First-principles data

## HfTa2NbC4 (Pmmm)
DFT (PBEsol) results
minimum optical phonon frequency ω_min at the Γ point (imaginary modes negative): 92.22 cm⁻¹
electron-phonon coupling constant λ: 0.764
mean free path of electrons at 300 K: 4.463 nm

## B2NP (P-4m2), biaxial ε∥ = +3%, (110) plane
DFT (r2SCAN) results
length of lattice vector a: 2.930 Å
lattice constant c: 8.409 Å
density: 3.067 g/cm³
average nearest-neighbour interatomic distance: 1.779 Å
shortest B–X distance (X in the first shell): 1.702 Å
distance from boron to the furthest atom in its first coordination sphere: 1.915 Å

## BaZnCu2P2 (P-3m1)
hybrid DFT (HSE06) results
remark: doubtful
theoretical band gap: 0.3 eV

## Mg3Ge2CN6 (C2/m)
DFT-LDA results
average volume per atom: 12 Å3/atom

## Ag2ZnI4 (I-4)
HISS+SOC results
remark: without LO-TO splitting
highest-frequency Γ mode without LO–TO splitting: 177 cm⁻¹

## Ta2Nb2Pt (Cm), +3.6% uniaxial strain along [010]
BEEF-vdW results
average volume per atom: 18 Å3/atom

## BaCdGa (P63/mmc)
DFT (PBEsol) results
bulk modulus B0: 32 GPa

## MgCdO2 (R3m)
SOGGA results
remark: without LO-TO splitting
highest-frequency Γ mode without LO–TO splitting: 558 cm⁻¹

## barium iron tantalate (Fm-3m)
DFT (PBEsol) results
remark: not the ground state
magnetization M: 0.5 μ_B/atom

## SnTaGe2 (Pmc21)
DFT (r2SCAN) results
average volume per atom: 22 Å3/atom

## CsRbK4Te2H2 (I4/mmm), -1.5% uniaxial strain along [110]
DFT (r2SCAN) results
length of lattice vector a: 7.693 Å
lattice constant c: 11.22 Å
density: 3.161 g/cm³
average nearest-neighbour interatomic distance: 2.958 Å
shortest Te–X distance (X in the first shell): 3.846 Å
distance from tellurium to the furthest atom in its first coordination sphere: 3.927 Å

## RbTlCuAuI4 (C2), uniaxially strained by +1% along [100]
HSE12s results
remark: doubtful: the k-points may have missed a band edge, or a crossing of bands
theoretical minimum direct energy gap: 3.814 eV

## MgFeO4 (Pnc2)
DFT (PBEsol) results
magnetization M: 0.3 μ_B/atom

## Sr2Ag (I4/mmm), using the Ba2Ag cell parameters
DFT (r2SCAN) results
e-ph resistivity at 300 K (I ∥ ab): 32.43 μΩ·cm
ρph(300 K) along c: 25.94 μΩ·cm
electron-phonon coupling constant λ: 0.500
mean free path of electrons at 300 K: 6.886 nm

## Nb10CrRe (I4/mmm)
DFT (r2SCAN) results
average volume per atom: 17 Å3/atom

## Tl2H2I3Br (Fmm2), biaxial ε∥ = -1%, (001) plane
HISS results
average volume per atom: 33 Å3/atom

## Al4NP2As (Pmm2)
DFT (r2SCAN) results
remark: doubtful
me*: 0.26 m₀

## SrAlO3 (Pm-3m)
hybrid DFT (HSE06) results
remark: without LO-TO splitting
highest-frequency Γ mode without LO–TO splitting: 625 cm⁻¹

## titanium arsenide (P63/mmc), uniaxially strained by +1.5% along [11-20]
DFT (PBEsol) results
electron-phonon coupling constant λ: 0.170
mean free path of electrons at 300 K: 7.642 nm

## 10H-silicon carbide (P3m1), pressurized to 12 GPa
HSEsol results
average volume per atom: 10 Å3/atom
experiment: SiC (P3m1) at ambient pressure: volume = 10.34 Å³/atom (diffraction)

## Hf2NiAl (Pmm2)
DFT (r2SCAN) results
enthalpy of formation: -0.3 eV atom⁻¹

## LaRu2GeSi (I4mm)
r²SCAN+rVV10 results
density of electronic states g(E) within roughly 0.2 eV on either side of the Fermi level: 0.407 states/eV per atom

## NbAuLi (Cmme)
PBEsol+DMFT results
max. long-lived d moment (PM state): 0.106 Bohr magnetons
max. d-shell μ_inst: 1.750 Bohr magnetons
mass enhancement factor: 1.085

## Ge2S3 (R-3), uniaxially strained by +1% along [0001]
r²SCAN+rVV10 results
minimum optical phonon frequency ω_min at the Γ point (imaginary modes negative): 88.72 cm⁻¹

## Rh4GaAl3 (P4/mmm)
MACE-MPA-0 (machine-learned potential) results
remark: without LO-TO splitting
highest-frequency Γ mode without LO–TO splitting: 345 cm⁻¹

## SrCa3O4 (Pm-3m), biaxial ε∥ = +1%, (001) plane
RS-DDH results
theoretical band gap: 6.0 eV

## BaSiN2 (I-42d)
HISS results
theoretical band gap: 3.8 eV
experiment: BaSiN2 (Cmce): band gap = 4.1 eV (powder, diffuse reflectance)

## BaPtZn2Si (I4mm)
MS0 results
density of electronic states g(E) within roughly 0.2 eV on either side of the Fermi level: 0.386 states/eV per atom

## Pb2SnSSe2 (P-3m1)
mBJ results
theoretical band gap: 0.6 eV

## HgZnSi2P4 (I-4)
DFT (r2SCAN) results
remark: doubtful
me*: 0.31 m₀

## BaCa2LaNi (P4/mmm)
HISS results
theoretical band gap: 0.0 eV

## In2GaP3 (P3m1), -2.25% biaxial strain in the (0001) plane
DFT (r2SCAN) results
E_strained − E_unstrained: 12.41 meV/atom
avg. in-plane stress (+ = tension): -3.770 GPa